Computed values

Within HSE06, costibite CoSbS (remark: doubtful) is found to have a calculated band gap of 0.70 eV. In experiments on CoSbS (Pbca), the band gap is 0.69 eV (polycrystal, Arrhenius slope of the intrinsic resistivity above 700 K).